First-principles data

crystal, symmetry, case, theory, remark, result, experiment
InBSb₂, "P4̄m2, No. 115", [001] axis strained uniaxially by +0.8%, PET-MAD-S 1.6 (machine-learned potential), -, mean atomic volume 25.6 Å³/atom, -
CuInSSe, "Cc, No. 9", -, LDA, -, mean atomic volume 22.1 Å³/atom, -
CaSnSeTe, Pmm2, -, PBEsol, -, heat of formation -1.06 eV/atom, -
CsCl-type AuMg, -, "biaxial ε∥ = +2.25%, (001) plane", SOGGA, -, mean atomic volume 17.3 Å³/atom, unstrained AuMg (Pm-3m): volume 17.48 Å³/atom (diffraction)
cubic perovskite potassium magnesium fluoride, -, [001]–[110] shear strain: +1.12%, OFR2, -, energy relative to the unstrained structure 0.235 meV/atom; τ 0.550 GPa, -
La₂CuZn, "Pmm2, No. 25", -, PET-OMat-S (machine-learned potential), without LO-TO splitting, ω_max(Γ) 134 cm-1, -
MgYNi₂P₂, "P3̄m1, No. 164", -, PBEsol, -, compression modulus 106 GPa, -
Cs3KH4O4, P1, -, PBEsol, -, S-wave velocity of the polycrystalline material 1.626 km s⁻¹; elastic-constant Debye temperature TD 211.6 K, -
VIrMn, "P6₃/mmc, No. 194", -, PBEsol+SOC, -, N(E) within ~0.2 eV of EF 1.050 states/eV per atom, -
KGaO2, P63/mmc, -, SevenNet-l3i5 (machine-learned potential), -, heat of formation -1.66 eV/atom, -
CrB4, Immm, +1.6% biaxial strain in the (001) plane, PBEsol, -, calculated band gap Eg 0.00 eV, -
ordered ScTe₀.₅Se₁.₅, "P1, No. 1", "biaxially strained by -4.5% in the (010) plane, cell otherwise fixed", r2SCAN, -, energy relative to the unstrained structure 37.02 meV/atom; avg. in-plane stress (+ = tension) -5.655 GPa, -
PtCdAg₂, "P4mm, No. 99", -, HSE06, -, calculated band gap Eg 0.00 eV, -
Ag2In4Ni2Bi3Sb, C2, -, BEEF-vdW, doubtful: the cell and its end members may not have kept one structure, enthalpy of mixing ΔH_mix from the F222 end members AgIn₂NiBi₂ and AgIn₂NiSb₂ -2.998 meV/atom, -
LiVF₆, "C2/m, No. 12", -, r²SCAN+D3(BJ), -, ε(0) 7.2, -
Ir₆Zn₃ZrAl₂, "Immm, No. 71", -, PBEsol, -, N(E) within ~0.4 eV of EF 0.243 states/eV per atom, -
TaNbAsSb, Pmm2, -, PBEsol, without LO-TO splitting, ω_max(Γ) 258 cm-1, -
Hf2PtSe3Te3, Cm, -, r²SCAN+D3(BJ)-ATM+SOC, doubtful: it includes the strain energy of another functional's geometry, heat of formation -0.95 eV/atom, -
RbNaCdSe₂, "I4̄m2, No. 119", -, r2SCAN, -, mean atomic volume 29.4 Å³/atom, -
NiAs-type niobium monosulfide, -, [11̄00] axis strained uniaxially by -2%, HISS, -, mean atomic volume 15.0 Å³/atom, unstrained NbS (P63/mmc): volume 15.42 Å³/atom (diffraction)
ScAl2N3, P3m1, at 4 GPa, r2SCAN, -, "lowest zone-centre optic mode frequency (negative when imaginary) 119.2 cm-1; average lattice thermal conductivity at room temperature 97.17 W/m-K; lattice thermal conductivity perpendicular to the c axis at room temperature 122.0 W/m-K; κph ∥ c at room temperature 47.52 W/m-K; mean phonon thermal conductivity κph at room temperature, excluding phonon-isotope scattering 97.25 W/m-K", -
Zr₃RhAl₃Ge₂, "P6̄2m, No. 189", -, PBEsol, -, N(E) within ~0.2 eV of EF 0.711 states/eV per atom; shear modulus (VRH average) 58.77 GPa; aggregate Young's modulus Y (VRH) 154.6 GPa; elastic stiffness c11 189.9 GPa; elastic stiffness c12 104.4 GPa; elastic stiffness c13 112.1 GPa, -
In₂C₃N₆, "C2/m, No. 12", [100] axis strained uniaxially by +3%, PBEsol, without LO-TO splitting, ω_max(Γ) 2089 cm-1, -
SrScS₂Cl, "C2/m, No. 12", -, HSE06, -, calculated smallest valence-to-conduction band gap at the same k-point 3.358 eV, -
Au₂HgSiSe₄, "I4̄2m, No. 121", -, HISS, -, mean atomic volume 25.1 Å³/atom, -
Ca₂HfZrSbP₃, "Pm, No. 6", -, r2SCAN, -, calculated density 5.142 g/cc; average nearest-neighbour interatomic distance 2.733 Å; cell parameter a 6.832 Å; unit cell dimension b 3.917 Å; c-axis length 7.181 Å; lattice angle β of the conventional cell 108.4 deg, -
LiTl₄Br₃I₂, "C2/m, No. 12", -, DD-RSH-CAM+SOC, -, calculated smallest valence-to-conduction band gap at the same k-point 3.611 eV, -
Ti₂WC₂Si, "P6̄m2, No. 187", -, r²SCAN+D3(BJ)-ATM, -, mean atomic volume 11.8 Å³/atom, -
BaSrMg, "Imma, No. 74", same cell size and shape as BaCaMg, r2SCAN, -, calculated band gap Eg 0.00 eV, -
wurtzite CdSe, P63mc, -, PBEsol, -, mean atomic volume 28.1 Å³/atom, volume 28.05 Å³/atom (diffraction)
ordered Zr₀.₅Ti₁.₅N, "Imma, No. 74", -, r²SCAN+D3(BJ), -, mean atomic volume 13.1 Å³/atom, -
In₄Al₂AsP₅, "P3m1, No. 156", -, SCAN, -, hole effective mass (harmonic mean over directions) 0.234 mₑ, -